Calculated properties

With self-consistent phonons (a learned potential corrected by r²SCAN, on DFT's structure as the potential relaxed it when warm), we obtain for CsAlSiO4 (space group #216) (temperature: 300) a static frequency of the softest supercell mode at 300 K from SCPH with an r2SCAN-corrected MLIP of 60 cm⁻¹, a static-limit frequency of the lowest-lying mode that doubles the unit cell, from SCPH at 300 K with a machine-learned potential corrected to the r2SCAN level of 60 cm⁻¹, a static-limit frequency of the softest q = 0 optical phonon at 300 K from SCPH with a machine-learned force field corrected to r²SCAN of 114 cm⁻¹, a static frequency of the softest zone-centre optic mode, when that mode is polar, from SCPH at 300 K using an r²SCAN-corrected interatomic potential of 114 cm⁻¹, an anharmonicity measure σ at 300 K from SCPH with an r2SCAN-corrected potential of 0.19 and a SCPH atomic volume at 300 K using an r2SCAN-corrected potential of 16.84 Å^3/atom. In the lab, CsAlSiO4 (Pna21) shows a volume of 16.22 Å³/atom (diffraction).
With HSE06, we obtain for PdGeS (space group #198) a calculated lowest direct bandgap of 1.09 eV.
With r²SCAN+rVV10, we obtain for ordered Na0.5Li0.5Cl (space group #227) a formation energy from the elements of -2.12 eV atom⁻¹.
With HSE06, we obtain for Ba3InS4Cl (space group #140) a calculated lowest direct bandgap of 3.98 eV.